DFT results

Ge2Sc2Te5 in P-3m1, no. 164; LDA; mean electron mass 0.58 electron masses
Zn2NCl in P3m1, +2% biaxial strain in the (0001) plane, other dimensions held; PET-MAD-S 1.6+D3(BJ) (machine-learned potential) (remark: without LO-TO splitting); top optical phonon 640 cm⁻¹
Ga4Se3S in P3m1; PBE+D3(BJ); energy of formation -0.59 eV per atom
ordered Sn0.5Si0.125Ge0.375 in Pm, no. 6; PBEsol; energy of formation 0.05 eV per atom
rock-salt SrS in Fm-3m; PET-MAD-S 1.6 (machine-learned potential); volume 27.7 Å³ per atom [measured: volume = 27.14 Å³/atom (diffraction)]
β-Sn3N4 in P63/m, -1.5% uniaxial strain along [0001]; PBEsol; volume 16.5 Å³ per atom
GeAs2S2Te2 in R3m; rev-vdW-DF2; volume 23.8 Å³ per atom
Cd4AlVO8 in P2/m, no. 10; PBE; energy of formation -1.57 eV per atom
K2HgTiTe4 in I-42m, no. 121; MACE-MPA-0+D3(BJ) (machine-learned potential); lowest optical phonon at the zone centre (negative if imaginary) 24.03 cm⁻¹
GaInO3 II; PBEsol; lowest optical phonon at the zone centre (negative if imaginary) 82.19 cm⁻¹; mean electronic relative permittivity 4.548; long-wavelength refractive index (mean over directions) 2.133
GaTe (gallium(II) telluride), 2D form; PET-OMAD-S (machine-learned potential); mean in-plane Young's modulus of the sheet 54.51 N/m
hexagonal vanadium diboride, uniaxially strained by +0.8% along [1-100]; PET-OMat-S (machine-learned potential); volume 7.9 Å³ per atom [measured: unstrained VB2 (P6/mmm): volume = 7.82 Å³/atom (diffraction)]